Q: What does PBEsol give for B3 TiC?
A: The mean electron effective mass is 0.51 m_e.

Task: estimate the PET-OMAD-S (machine-learned potential) result for gamma-TiAl (P4/mmm, #123) ((001)-plane biaxial strain: +1.5%).
Answer: volume 16 Å³/atom

Task: estimate the PBE result for HgH2 (P42/mnm) (remark: doubtful: it relaxed to a cell whose proportions differ from the given one's by over 8%).
Answer: calculated smallest direct gap 3.465 eV

Task: estimate the PBEsol result for hexagonal Ta2VN3 (P-6m2, #187) (remark: doubtful).
Answer: density of states within about 0.2 eV of the Fermi level 0.075 states/eV per atom

Task: estimate the PBEsol result for trigonal ScInGaN3 (P3m1, #156).
Answer: elastic Debye temperature 584.8 K

Task: estimate the r²SCAN+rVV10 result for rhombohedral NaInS2 (R-3m, #166).
Answer: volume 21 Å³/atom
Experiment gives NaInS2 (R-3m) a volume of 20.76 Å³/atom (diffraction).

Task: estimate the PBEsol result for kotulskite (PdTe) (-1.2% [0001] uniaxial strain).
Answer: resistivity from phonons at 300 K (in the basal plane) 23.93 μΩ cm, resistivity from phonons at 300 K (along c) 16.39 μΩ cm, electron-phonon coupling constant λ 0.639 and electrons' mean free path at 300 K 5.673 nm
When unstrained PdTe (NiAs-type hexagonal, P63/mmc) is measured, the resistivity is 61.7 μΩ cm (single crystal, 300 K, four-probe resistivity). When unstrained PdTe (P63/mmc) is measured, the electron–phonon coupling constant is 0.7 (polycrystal, by McMillan's formula, McMillan formula from Tc and a Debye temperature of 200 K).

Task: estimate the PBEsol result for wurtzite AgI.
Answer: elastic constant C33 48.44 GPa, elastic constant C44 5.45 GPa, Poisson's ratio (Hill average) 0.412, longitudinal speed of sound in a polycrystal 2.710 km/s, transverse speed of sound in a polycrystal 1.047 km/s and elastic Debye temperature 109.7 K
When it is measured, the C33 is 35.4 GPa (wurtzite, 298 K), the C44 is 3.73 GPa (295 K), the Poisson's ratio is 0.4 (β) and the Debye temperature is 116 K (β, single crystal). When AgI (B3, F-43m) is measured, the longitudinal speed of sound is 2.28 km/s (polycrystal). When AgI (phase not stated) is measured, the transverse speed of sound is 0.88 km/s (298 K).

Task: estimate the PBEsol result for LuPdSb (F-43m) (on the lattice of LuNiSb) (remark: without LO-TO splitting).
Answer: highest zone-center phonon frequency 206 cm-1

Task: estimate the MACE-MPA-0 (machine-learned potential) result for tetragonal TaSiC2 (P-4m2, #115).
Answer: elastic constant C44 23.46 GPa, Poisson's ratio (Hill average) 0.380, longitudinal speed of sound in a polycrystal 5.097 km/s, transverse speed of sound in a polycrystal 2.244 km/s and elastic Debye temperature 328.5 K

Q: What does PET-OMAD-S (machine-learned potential) give for cubic K3NaI4 (Pm-3m, #221)?
A: The formation energy is -1.5 eV/atom.

Task: estimate the PET-OMAD-S (machine-learned potential) result for AlB2-type TiB2 (P6/mmm, #191).
Answer: bulk modulus 242 GPa
Experiment gives it a bulk modulus of 244 GPa.

Task: estimate the PBEsol result for beta-BeO (shear strain of +2.25% between the [100] and [001] directions).
Answer: mean distance to the nearest neighbour 1.614 Å, shortest distance from Be to its first shell of neighbours 1.614 Å and longest distance from Be to its first shell of neighbours 1.671 Å

Task: estimate the PBEsol result for tetragonal NbTaAl2 (I4/mmm, #139).
Answer: lowest optical phonon at the zone centre (negative if imaginary) 134.7 cm⁻¹

Task: estimate the PBEsol result for Ti2CSn MAX phase (ε = +2% along [0001], all other strain components zero).
Answer: phonon-limited resistivity at 300 K 15 μΩ cm

Q: What does r2SCAN give for tetragonal Pt2Si (pressurized to 2.5 GPa)?
A: The lattice constant a is 3.936 Å, the lattice constant c is 5.928 Å, the density is 15.12 g/cm³, the mean distance to the nearest neighbour is 2.464 Å, the shortest distance from Si to its first shell of neighbours is 2.464 Å and the longest distance from Si to its first shell of neighbours is 2.464 Å.
In the lab, Pt2Si (α, ZrH2 type, I4/mmm) at ambient pressure shows a density of 15.196 g/cm³ (at 34 at.% Si, X-ray density). In the lab, Pt2Si (I4/mmm) at ambient pressure shows a = 3.948, c = 5.963 Å (diffraction).